| formula | space group | case | experimental value | method | remark | result |
|---|---|---|---|---|---|---|
| PbS | P21/m | - | PbS (NaCl type, Fm-3m): band gap = 0.42 eV | r²SCAN+rVV10 | - | calculated largest Eg near the Fermi energy 0.920 eV; calculated energy gap between occupied and unoccupied states 0.920 eV |
| ordered Cd0.25Zn0.75Se | P-4m2 | P-for-Se substitution (P_Se) (next to 4 Zn), substitution level 1/16 | Cd0.25Zn0.75Se (alloy, F-43m): band gap = 2.46 eV (film, 15 K, photoluminescence) | r²SCAN | - | calculated largest Eg near the Fermi energy 1.469 eV; calculated energy gap between occupied and unoccupied states 0.000 eV |
| Al3P2As | P3m1 | Si-for-As substitution (Si_As), substitution level 1/4 | - | HSE06 | doubtful | calculated largest Eg near the Fermi energy 1.262 eV |
| Zn3MoN4 | Pmn21 | Si substituting for N (site 2 of 3), 1 in 16 | - | HSE06 | - | calculated largest Eg near the Fermi energy 0.711 eV; calculated energy gap between occupied and unoccupied states 0.711 eV; total magnetization of the cell 1 μ_B; largest atomic spin magnetic moment 0.252 μ_B |
| AlGa5Sb6 | Pmm2 | Si-for-Al substitution (Si_Al), substitution level 1/4 | - | r²SCAN | - | calculated largest Eg near the Fermi energy 0.447 eV; calculated energy gap between occupied and unoccupied states 0.000 eV |
| InAlN2 | R3m | C substituting for N (next to 1 Al and 3 In), 1 in 16 | Al0.5In0.5N (alloy, wurtzite, P63mc): optical gap = 2.56 eV (film, sputtered on sapphire, degenerate n-type 10^20-10^21 cm-3, Burstein-Moss shifted) | HSE06 | - | calculated largest Eg near the Fermi energy 0.874 eV; calculated energy gap between occupied and unoccupied states 0.000 eV |
| ordered Cd0.5Hg0.5S0.75Se0.25 | Pm | - | - | r²SCANh+SOC | - | calculated largest Eg near the Fermi energy 0.898 eV; calculated energy gap between occupied and unoccupied states 0.898 eV |
| thortveitite-type Sc2Ge2O7 | C2/m | Ag-for-Sc substitution (Ag_Sc), x_Ag = 25% | - | r²SCAN | - | calculated largest Eg near the Fermi energy 3.149 eV; calculated energy gap between occupied and unoccupied states 0.335 eV |
| Cd3O2S | Cc | Se substituting for S, 1 in 6 | - | HSE06 | - | calculated largest Eg near the Fermi energy 1.068 eV; calculated energy gap between occupied and unoccupied states 1.068 eV |
| Al5GaSb6 | R3 | neutral H interstitial (H_i), periodic cell with 48 atoms | - | HSE06 | doubtful: the k-mesh, or the interpolation on it, may be too coarse | calculated largest Eg near the Fermi energy 1.188 eV |
| BaMoO4 | C2/c | - | BaMoO4 (scheelite, I41/a): optical gap = 4.5 eV (powder, ball-milled 5 h at 500 rpm, crystallite size 24 nm, UV-Vis absorption) | PBEsol | - | calculated largest Eg near the Fermi energy 4.019 eV; calculated energy gap between occupied and unoccupied states 4.019 eV |
| Pd2ZrO6 | P-31m | Pt-for-Pd substitution (Pt_Pd), substitution level 1/6 | - | HSE06 | - | calculated largest Eg near the Fermi energy 2.720 eV; calculated energy gap between occupied and unoccupied states 2.720 eV |
| TiSi3C4 | Amm2 | neutral Li interstitial (Li_i), periodic cell with 64 atoms | - | GFN1-xTB (tight binding) | - | calculated largest Eg near the Fermi energy 0.967 eV; calculated energy gap between occupied and unoccupied states 0.000 eV |
| Cu2ZnSnS4 | Pmn21 | Ge substituting for Sn, 1 in 4 | - | r²SCAN+D3(BJ)-ATM | - | calculated largest Eg near the Fermi energy 0.573 eV; calculated energy gap between occupied and unoccupied states 0.573 eV |
| beta-HgS | - | Zn-for-Hg substitution (Zn_Hg), substitution level 1/16 | HgS (F-43m): optical gap = 0.54 eV (film, absorption edge from transmission and reflection) | HISS | - | calculated largest Eg near the Fermi energy 0.960 eV; calculated energy gap between occupied and unoccupied states 0.960 eV |
| LiGaAs2O7 | C2 | neutral O vacancy (site 1 of 4), 33-atom cell | - | HSE06 | - | calculated largest Eg near the Fermi energy 3.561 eV; calculated energy gap between occupied and unoccupied states 3.561 eV |
| ordered Cd0.2Hg0.6Zn0.2Te | Cm | - | - | ωB97X | - | calculated largest Eg near the Fermi energy 4.372 eV; calculated energy gap between occupied and unoccupied states 4.372 eV |
| SrCaNI | P63mc | S substituting for I, 1 in 8 | - | vdW-DF2 | - | calculated largest Eg near the Fermi energy 2.187 eV; calculated energy gap between occupied and unoccupied states 0.000 eV |
| spinel Mg2GeO4 | - | - | Mg2GeO4 (spinel, Fd-3m): optical gap = 5.1 eV (film, spectroscopic ellipsometry) | r²SCAN0 | - | calculated largest Eg near the Fermi energy 6.699 eV; calculated energy gap between occupied and unoccupied states 6.699 eV |
| Ba2Mn2As2O | C2/m | S substituting for O, 1 in 4 | - | HSE06 | - | calculated largest Eg near the Fermi energy 1.628 eV; calculated energy gap between occupied and unoccupied states 1.628 eV; total magnetization of the cell 0.000 μ_B; largest atomic spin magnetic moment 4.180 μ_B |
| GaAuAg2F6 | C2/m | - | - | LDA | - | calculated largest Eg near the Fermi energy 1.181 eV; calculated energy gap between occupied and unoccupied states 1.181 eV |
| chalcopyrite GaCuSe2 | I-42d | Zr-for-Cu substitution (Zr_Cu), substitution level 1/8 | undoped GaCuSe2 (chalcopyrite, I-42d): band gap = 1.63 eV (298 K) | HSE06 | doubtful: the moment doesn't fit the electron count, so bands are partly filled on this k-mesh | calculated largest Eg near the Fermi energy 0.701 eV; calculated energy gap between occupied and unoccupied states 0.000 eV; total magnetization of the cell 2 μ_B; largest atomic spin magnetic moment 1.066 μ_B |
| AlGaNP | Pmc21 | O-for-N substitution (O_N), substitution level 1/8 | - | HLE17 | - | calculated largest Eg near the Fermi energy 0.775 eV; calculated energy gap between occupied and unoccupied states 0.000 eV |
| HfBr2I2 | P-1 | - | - | HSE06+D3(BJ) | - | calculated largest Eg near the Fermi energy 3.306 eV; calculated energy gap between occupied and unoccupied states 3.306 eV |
| ordered Mg0.4Zn0.6Se0.4Te0.6 | Cm | Al-for-Zn substitution (Al_Zn) (site 1 of 3), substitution level 1/9 | - | HSE06 | - | calculated largest Eg near the Fermi energy 1.695 eV; calculated energy gap between occupied and unoccupied states 0.000 eV |
| MnPbMg2O6 | R3 | neutral Mg vacancy (V_Mg) (site 2 of 2), periodic cell with 40 atoms | - | DD-r²SCANH | - | calculated largest Eg near the Fermi energy 1.548 eV; calculated energy gap between occupied and unoccupied states 0.459 eV; total magnetization of the cell 10 μ_B; largest atomic spin magnetic moment 2.763 μ_B |
| BaSrTe2 | R3m | Sb substituting for Te (site 2 of 2), 1 in 14 | - | r²SCAN | - | calculated largest Eg near the Fermi energy 1.636 eV; calculated energy gap between occupied and unoccupied states 0.000 eV |
| Sr3Sn2O7 | Cmcm | - | - | LDA | - | calculated largest Eg near the Fermi energy 2.427 eV; calculated energy gap between occupied and unoccupied states 2.427 eV |
| TiSiC2 | P-4m2 | P substituting for C, 12.5% P | - | DSH | - | calculated largest Eg near the Fermi energy 0.323 eV; calculated energy gap between occupied and unoccupied states 0.264 eV; total magnetization of the cell 1 μ_B; largest atomic spin magnetic moment 0.160 μ_B |
| K2H6CoP2O8 | C2/m | N-for-O substitution (N_O) (2-fold site), substitution level 1/16 | - | GAM | doubtful: the moment doesn't fit the electron count, so bands are partly filled on this k-mesh | calculated largest Eg near the Fermi energy 1.470 eV; calculated energy gap between occupied and unoccupied states 0.000 eV |
| IrCs2OCl5 | Cmcm | N-for-O substitution (N_O), substitution level 1/4 | - | HISS | doubtful | calculated largest Eg near the Fermi energy 2.838 eV |
| ZnSiO3 | Ibam | - | - | GW (G0W0@r²SCAN) | - | calculated largest Eg near the Fermi energy 6.313 eV; calculated energy gap between occupied and unoccupied states 6.313 eV |